HSEsol run on PbCd2SeTe2 (space group Cm), +1.5% uniaxial strain along [010] finished: calculated energy gap = 1.81 eV
SevenNet-l3i5 (machine-learned potential) run on PbSnAu2Ag2O4 (space group No. 5) finished: enthalpy of formation = -0.54 eV atom⁻¹
r2SCAN meta-GGA run on ZnLaSi (space group No. 187), +2% isotropic strain within the (0001) plane (remark: without LO-TO splitting) finished: highest Γ-point phonon frequency = 291 cm-1
r2SCAN+D3(BJ) run on Hf3SSe4Te (space group No. 156), uniaxial [11-20] strain of +1% finished: length of lattice vector a = 3.765 angstrom, c-axis lattice parameter = 18.77 angstrom, theoretical density = 7.245 g/cc, avg. NN distance r_NN = 2.660 angstrom, minimum first-shell distance around Te = 2.865 angstrom, distance from tellurium to the furthest atom in its first coordination sphere = 2.874 angstrom
HSE06 hybrid DFT run on Bi2In2AuAg (space group No. 22) (remark: doubtful: it relaxed to a cell whose proportions differ from the given one's by over 8%) finished: B_0 = 58 GPa
evGW@r2SCAN run on rubidium tin bromide (RbSnBr3) (space group No. 167) finished: calculated energy gap = 2.16 eV
r2SCAN meta-GGA run on SrBaCl4 (space group No. 166) finished: static k value = 7.5
MS-PBEl run on Rh2Sc3Mg3 (space group No. 189) finished: enthalpy of formation = -0.48 eV atom⁻¹
r2SCAN meta-GGA run on CuGaAl (space group I4mm) finished: calculated energy gap = 0.00 eV
HSE06+D3(BJ) run on copper metasilicate (CuSiO3) (space group No. 51), uniaxial ε_[010] = +3%, ε_⊥ = 0 (remark: not the ground state) finished: lowest optical phonon frequency at Γ (imaginary shown as negative) = 38.72 cm-1
PET-MAD-S 1.6+D3(BJ) (machine-learned potential) run on CdSiN2 (space group No. 122), +2.4% isotropic strain within the (001) plane finished: average volume per atom = 11.8 A^3/atom
DFT (PBEsol) run on RbCs2OCl (space group P4/mbm) finished: calculated energy gap = 0.67 eV
DFT (PBEsol) run on Ga2IrRu (space group No. 123) finished: B_0 = 239 GPa
HSE06 hybrid DFT run on Bi2ZnCaBa (space group No. 36) finished: calculated energy gap = 0.44 eV
rVV10 run on ReNbS3Se (space group No. 156) finished: theoretical density = 6.402 g/cc, avg. NN distance r_NN = 2.483 angstrom, length of lattice vector a = 3.358 angstrom, c-axis lattice parameter = 12.07 angstrom, average of the 6 shortest interatomic distances from the Re site = 2.491 angstrom
HSE06 hybrid DFT run on AgY2Cd (space group No. 123), -2.4% isotropic strain within the (001) plane finished: average volume per atom = 25.1 A^3/atom
HSE06 hybrid DFT run on Ru4Al3Ge (space group Im-3m) finished: density of states within about 0.4 eV of the Fermi energy = 0.461 states/eV per atom
PET-MAD-S 1.6 (machine-learned potential) run on Nb2HfC2 (space group No. 71) finished: lowest optical phonon frequency at Γ (imaginary shown as negative) = 139.3 cm-1
rVV10 run on TiZrO4Br4 (space group No. 5) finished: direction-averaged hole mass m_h (harmonic mean) = 1.337 mₑ, G_H = 7.43 GPa, VRH Young's modulus = 19.76 GPa, Poisson's ratio (Voigt–Reuss–Hill average) = 0.330
PET-MAD-S 1.6+D3(BJ) (machine-learned potential) run on NaLiCo2O4 (space group R-3m), 1 + 1 superlattice finished: B_0 = 154 GPa
HSE06 hybrid DFT run on MgZnSi2Sb3P (space group P1), +1.6% uniaxial strain along [001] finished: calculated lowest direct band-gap energy E_dir = 1.378 eV, elastic strain energy = 1.789 meV atom⁻¹, uniaxial stress σ (positive in tension) = 1.370 GPa
r2SCAN+rVV10 run on NiIr2La2 (space group No. 71), +4.5% isotropic strain within the (001) plane finished: density of states within about 0.2 eV of the Fermi energy = 0.491 states/eV per atom, elastic strain energy = 53.96 meV atom⁻¹, half-trace of the in-plane stress tensor (compression negative) = 8.671 GPa
r2SCANh run on thallium hexafluoroarsenate (TlAsF6) (space group No. 148), -3% isotropic strain within the (11-20) plane finished: calculated lowest direct band-gap energy E_dir = 6.138 eV
r2SCAN meta-GGA run on cadmium silicon phosphide (CdSiP2) (space group No. 122), at a pressure of 1 GPa finished: length of lattice vector a = 5.673 angstrom, c-axis lattice parameter = 10.43 angstrom, theoretical density = 4.008 g/cc, avg. NN distance r_NN = 2.323 angstrom, minimum first-shell distance around Si = 2.245 angstrom, distance from silicon to the furthest atom in its first coordination sphere = 2.245 angstrom [measured: CdSiP2 (chalcopyrite, I-42d) at ambient pressure: density 4 g/cm³; CdSiP2 (tetragonal, I-42d) at ambient pressure: a = 5.678, c = 10.423 Å]
PBE0 run on tellurium dioxide (TeO2) (space group No. 43), +3% isotropic strain within the (001) plane finished: calculated lowest direct band-gap energy E_dir = 5.584 eV [measured: unstrained TeO2 (alpha-TeO2 (paratellurite), P41212): smallest direct gap 3.79 eV (powder, diffuse reflectance spectroscopy)]
CAM-B3LYP+SOC run on Sr2Ca2Pb2P2BiSb (space group No. 8) (remark: doubtful: it relaxed to a cell whose proportions differ from the given one's by over 8%) finished: average volume per atom = 33.1 A^3/atom
rVV10 run on beta-zirconium nitride bromide finished: calculated energy gap = 1.40 eV
PET-MAD-S 1.6 (machine-learned potential) run on AlIn3PAs3 (space group No. 25), at a pressure of 2 GPa finished: average volume per atom = 25.4 A^3/atom
SG4 run on Zn5SSe3Te (space group No. 44) finished: direction-averaged hole mass m_h (harmonic mean) = 0.251 mₑ
HSE06 hybrid DFT run on V4ZnAlC2 (space group P-6m2) (remark: doubtful: it includes the strain energy of another functional's geometry) finished: enthalpy of formation = -0.55 eV atom⁻¹
MACE-MPA-0 (machine-learned potential) run on ScZrZn4Ga2 (space group P-6m2) finished: average volume per atom = 16.9 A^3/atom
DFT (PBEsol) run on Al4AsS3 (space group No. 139), uniaxial [001] strain of +1.2% finished: density of states within about 0.2 eV of the Fermi energy = 0.329 states/eV per atom, elastic strain energy = 1.021 meV atom⁻¹, uniaxial stress σ (positive in tension) = 1.474 GPa